First-principles data

Formula & Symmetry & Method & Remark & Result & experiment \\
\hline
Zr4Ir7As6 & Im-3m & PBE & - & total magnetic moment per atom 0.00 Bohr magnetons per atom & - \\
Ba$_{3}$Er$_{4}$O$_{9}$ & R3 & HSE06 & 4f levels left out & calculated minimum direct energy gap 5.16 eV & - \\
CuNa$_{4}$O$_{4}$ & I4/m & r2SCAN+rVV10 & - & E$_{f}$ -1.23 eV atom⁻¹ & - \\
BiAl4Se5 & Pmm2 & r2SCAN+rVV10 & - & E$_{f}$ -0.81 eV atom⁻¹ & - \\
FePO4 & I-43d & r2SCAN+U & - & max. atomic moment 3.86 μ_B; magnetisation μ$_{0M}$ 0.00 T; min(E$_{non}$-FM) − E$_{FM}$ -20 meV per magnetic atom & FePO4 (Pnma): ordered moment = 4.15 μB (for Fe, at 2 K, by neutron diffraction, on a powder) \\
Cs$_{2}$F$_{6}$Ni & Fm$\bar{3}$m & r2SCAN & - & ρ 4.14 g cm⁻³; energy relative to competing phases -119 meV/atom; cohesion energy 3.76 eV atom⁻¹ & - \\
Ac2CoNpO7 & Imma & r2SCAN & - & max. atomic moment 2.53 μ_B; magnetisation μ$_{0M}$ 0.00 T & - \\
Cu$_{3}$KO$_{4}$ & P4/mmm & r2SCAN+rVV10 & - & total magnetic moment per atom 0.00 Bohr magnetons per atom & - \\
FeH$_{2}$MnO$_{4}$ & Cc & a study of an altermagnet's splitting in HSE06 (with r2SCAN+U's k-mesh correction) & - & HSE06-calculated average altermagnetic (AM) splitting of opposite-spin bands 0.079 eV & - \\
CsF$_{5}$Li$_{4}$ & P$\bar{4}$2m & PBE & - & E$_{f}$ -2.83 eV atom⁻¹ & - \\
AuInMn & F$\bar{4}$3m & r2SCAN & - & mean atomic volume 21.3 Å^3/atom & - \\
AsLaO$_{3}$ & Pnma & r2SCAN+rVV10 & - & calculated bandgap 3.41 eV & - \\
Ac$_{2}$CoInO$_{6}$ & C2/m & r2SCAN+U & - & incompressibility 171 GPa & - \\
CrF2 & P21/c & r2SCAN+U & - & mean atomic volume 13.1 Å^3/atom & volume = 12.96 Å³/atom (diffraction) \\
NTm & Fm$\bar{3}$m & the free ion's multiplets & - & effective magnetic moment of the free f ion at room temperature 7.6 μ_B & - \\
MnSe & Cm & HSE06 & - & calculated minimum direct energy gap 2.63 eV & MnSe (F-43m): band gap = 3.4 eV (film) \\
CoO$_{4}$Zn$_{2}$ & Imma & PBE & - & E$_{f}$ -1.17 eV atom⁻¹ & - \\
glaserite-type LuO$_{8}$P$_{2}$Rb$_{3}$ & - & DD-r2SCANH with spin-orbit coupling & - & excess of the smallest direct bandgap over the fundamental bandgap at the DD-r2SCANH level 0.19 eV & - \\
(C$_{2}$H$_{6}$O)(Cl$_{2}$) & P2/c & r2SCAN+D4 & - & total magnetic moment per atom 0.00 Bohr magnetons per atom & - \\
MnSb$_{2}$Yb & P4/nmm & r2SCAN & - & E$_{f}$ -0.70 eV atom⁻¹ & - \\
N$_{5}$ScTi$_{2}$Zr & Cm & r2SCAN & - & ρ 4.48 g cm⁻³; energy relative to competing phases 69 meV/atom; cohesion energy 6.55 eV atom⁻¹ & - \\
Al$_{2}$Se$_{3}$ & P3$_{1}$ & HSEsol & - & total magnetic moment per atom 0.00 Bohr magnetons per atom & - \\
Hf$_{2}$Ni & Fddd & PBE & - & modulus of elasticity in shear 19.3 GPa; E 55 GPa & - \\
CuO$_{3}$Rb$_{3}$ & Cmcm & r2SCAN & the magnetic order is undecided & total magnetic moment per atom 0.00 Bohr magnetons per atom & - \\